Cu$_2$GeSe$_3$ (space group Cm, no. 8) was studied in r2SCAN meta-GGA, where its formation energy per atom equals -0.22 eV atom⁻¹. In the lab, Cu2GeSe3 (Cc) shows a formation enthalpy of -173.9 kJ/mol (powder, 298 K, EMF with a solid Cu+ electrolyte).